DFT results

PBEsol gives Si_{Al} (site 3 of 3) in GaAl7As8 (P-4m2, no. 115) (substitution level 1/14) (remark: doubtful) a net spin moment of the cell of 0.001 μB and a largest spin moment on one atom of 0.000 μB.
PBEsol gives Ti2Mo5 (Fmmm, no. 69) a formation energy of -0.07 eV per atom.
MACE-MPA-0 (machine-learned potential) predicts that the (11-20) surface of wurtzite CuCl (P63mc) (7.7 Å film) has a surface energy of -0.01 J/m².
PBE gives SnSi3Ge4 (P1, no. 1) a lattice constant a of 4.071 Å, a lattice constant b of 7.051 Å and a lattice constant c of 13.48 Å.
PBEsol predicts that a (1 1 0)-oriented surface of zinc-blende SiGe (11.7 Å slab, dangling bonds saturated with H) has a theoretical band gap of 0.88 eV. Measurements on Si0.5Ge0.5 (alloy, amorphous) find an optical gap of 1.45 eV (film, hydrogenated a-Si,Ge:H, about 50 at.% Ge, glow discharge, Tauc plot).
PBE gives Li4Mg3Hg (Im-3m, no. 229) a density of 3.244 g/cm³, a mean distance to the nearest neighbour of 2.926 Å, a lattice constant a of 6.756 Å, a mean distance from Hg to its 8 nearest neighbours of 2.926 Å and a mean distance from Mg to its 8 nearest neighbours of 2.926 Å.
r2SCAN predicts that CdBiS2Br (C2/m) has a lattice constant a of 13.08 Å, a lattice constant b of 4.031 Å, a lattice constant c of 9.655 Å, a density of 6.076 g/cm³, a mean distance to the nearest neighbour of 2.650 Å and a β of the conventional cell of 91.53 °. As measured, it has a = 12.977 Å (293.15 K, X-ray diffraction, on the paper's own axes).
PBE gives La4Al3FeO12 (Im-3m, no. 229) (remark: doubtful) a density of states within about 0.4 eV of the Fermi level of 0.192 states/eV per atom and a spin polarisation near the Fermi level of -99.30 %.
PBE+D3(BJ) gives BiScTe3 (Cm) a volume of 30.9 Å³ per atom.
PBEsol gives Cs2AgInBr3Cl3 (Fmm2) an electron effective mass of 0.20 electron masses.
LDA predicts that a (10-11)-oriented surface of BaCd2Sb2 (P-3m1, no. 164) (11.0 Å thick film) (remark: doubtful: it includes the strain energy of another functional's geometry) has a surface energy of 0.44 J/m².
PBEsol gives CaPt5 (P6/mmm, no. 191) a formation energy of -0.50 eV per atom.
optB88-vdW predicts that a two-dimensional structure of 1T-titanium(IV) selenide (P-3m1, no. 164) (layer number N = 1) has a work function of 5.48 eV.
LDA predicts that a (1 1 0)-oriented surface of CoNiSi4 (I4_1/amd, no. 141) (3.8 Å thick film) has a work function of 4.82 eV.
LDA gives a (1 1 0)-oriented surface of TiWSi4 (F222, no. 22) (4.0 Å thick film) a work function of 4.47 eV.
r2SCAN predicts that a (0 0 1)-oriented surface of monoclinic nickel diphosphide (7.3 Å thick film) has a work function of 5.21 eV.
r2SCAN predicts that Ba substituting for Rb in cubic RbCdF3 (Pm-3m) (1 in 8) has a lattice constant a of 4.449 Å, a mean distance from the doped site to its 12 nearest neighbours of 2.933 Å and a change in volume per atom of 1.436 %.
PBEsol predicts that Cr substituting for Sn in Ba2RuSnO6 (P4/mmm) (1 in 4) has a density of states within about 0.4 eV of the Fermi level of 0.432 states/eV per atom, a spin polarisation near the Fermi level of 18.52 % and a largest spin moment on one atom of 1.797 μB.
PET-MAD-S 1.6 (machine-learned potential) gives neutral V_{S} (site 2 of 4) in a sheet of HfZr2TaS8 (vs. pure elements, 24 atoms/cell) a formation energy of 3.34 eV.
HSE06 predicts that a (11-20)-oriented surface of GaAlAs2 (R3m, no. 160) (8.0 Å thick film) has a theoretical band gap of 1.74 eV.
PBEsol+D3(BJ) gives neutral V_{Si} in willemite-II trisilicon tetranitride (28-atom supercell) a theoretical widest gap near the Fermi level of 3.312 eV and a theoretical gap between filled and empty levels of 0.000 eV. Experiment gives undoped Si3N4 (amorphous) a band gap of 5.0 eV (298 K).
revPBE+D3 gives a (11-20)-oriented surface of Zn2PI (P3m1, no. 156) (6.1 Å thick film) (remark: doubtful: it includes the strain energy of another functional's geometry) a surface energy of 0.57 J/m².
PBEsol gives the (11-20) surface of Hf2PtNiSn2 (R3m) (4.4 Å film) a surface energy of 1.84 J/m².
HSE06 gives a sheet of GaSe an ionization energy of 6.22 eV.